Computed values

compound & symmetry & case & theory & result & expt. \\
\hline
Tb3VPdC & P2_1 & - & GGA-PBE & unit-cell parameter a 8.053 angstrom; unit-cell edge length b 7.660 angstrom; c lattice constant 8.149 angstrom; lattice angle β of the conventional cell 90.10 ° & - \\
rhombohedral Tl$_{3}$SbS$_{3}$ & R3m, No. 160 & - & GGA-PBEsol & unit-cell parameter a 9.378 angstrom; c lattice constant 7.368 angstrom; density 7.377 g/cm^3; ⟨d$_{NN}$⟩ 2.685 angstrom; min. Sb–1NN distance 2.458 angstrom; largest Sb–ligand distance in the first coordination shell 2.458 angstrom & a = 9.519, c = 7.364 Å (diffraction) \\
La2ScInO6 & P21/c & +1.2% biaxial strain in the (001) plane & GGA-PBEsol & unit-cell parameter a 5.736 angstrom; unit-cell edge length b 5.924 angstrom; c lattice constant 9.867 angstrom; density 6.489 g/cm^3; ⟨d$_{NN}$⟩ 2.163 angstrom; min. In–1NN distance 2.157 angstrom & - \\
cubic Fe$_{18}$Mn$_{4}$MoB$_{6}$ & F$\bar{4}$3m, No. 216 & - & GGA-PBE & unit-cell parameter a 10.53 angstrom & - \\